First-principles data

With rMGGAC, we obtain for Co3FeN in Pm-3m (+1.2% axial strain in the [110] direction) a computed band gap of 0.00 eV.
With DFT-PBEsol, we obtain for SnGa3Co4 in P4/mmm (-0.75% axial strain in the [100] direction) a near-Fermi-level density of states (DOS, window half-width ≈ 0.2 eV) of 0.631 states/eV per atom, an E(ε) − E(0) of 0.409 meV atom⁻¹ and a stress along the uniaxial loading direction (positive for tension) of -1.407 GPa.
With DFT-PBEsol, we obtain for epsilon-In2S3 (+0.75% axial strain in the [0001] direction) a directionally averaged hole effective mass (harmonic mean) of 0.663 m₀, an E(ε) − E(0) of 0.296 meV atom⁻¹ and a stress along the uniaxial loading direction (positive for tension) of 0.617 GPa.
Calculations on CdSbI in P21/m with DFT (LDA) yield an atomic volume of 36.6 Å³/atom.
Calculations on LiVTe2 in P63/mmc with DFT-r2SCAN yield a C13 of 27.11 GPa, a C33 of 79.79 GPa, a C44 of 31.05 GPa, an isotropic Poisson ratio (VRH) of 0.228, a polycrystalline longitudinal sound velocity of 4.021 km s⁻¹ and a polycrystalline transverse sound velocity of 2.388 km s⁻¹.
With DFT-PBEsol, we obtain for D0c AlPt3 an atomic volume of 14.5 Å³/atom.
With r2SCAN+D3(BJ), we obtain for ReMoW2Se8 in Imm2 ((010)-plane biaxial strain: +1%) an atomic volume of 20.7 Å³/atom.
With DFT (LDA), we obtain for BaGe3Te4 in Pm ((100)-plane biaxial strain: +1.5%) a directionally averaged hole effective mass (harmonic mean) of 0.660 m₀.
With DFT-PBEsol, we obtain for BaGe6 in Cmcm an atomic volume of 23.4 Å³/atom. Experimentally, BaGe6 (Cmcm) has a volume of 22.73 Å³/atom (293 K, diffraction).
With DFT-r2SCAN, we obtain for Cu8Pd in I4/mmm (remark: doubtful: the k-mesh, or the interpolation on it, may be too coarse) a near-Fermi-level density of states (DOS, window half-width ≈ 0.2 eV) of 0.282 states/eV per atom.
With MS-PBEl, we obtain for MnScGe in P4/nmm a net magnetization of 0.77 μ_B/atom.
With DFT-PBEsol, we obtain for Cd2HgS2Te in Imm2 (remark: without LO-TO splitting) a top zone-centre optical mode of 274 cm⁻¹.
With SevenNet-0 (machine-learned potential), we obtain for TiO2 in Cmc2_1 an atomic volume of 24.7 Å³/atom. When TiO2 (P42/mnm) is measured, the volume is 10.39 Å³/atom (diffraction).
With DFT-r2SCAN, we obtain for Nb2CrMn3Ni6 in C2/m (on the lattice of Nb2CrMn3Ru6) a near-Fermi-level density of states (DOS, window half-width ≈ 0.4 eV) of 0.911 states/eV per atom, a spin polarization near the Fermi level of -17.49 % and a max. atomic spin moment ms of 4.074 μB.
With optPBE-vdW, we obtain for KBiSTe in R3m a directionally averaged hole effective mass (harmonic mean) of 0.376 m₀.
Calculations on HfSiO4 in P-4m2 with PBE0 yield a computed band gap of 4.87 eV. Measurements on HfSiO4 (amorphous) find a band gap of 6.0 eV.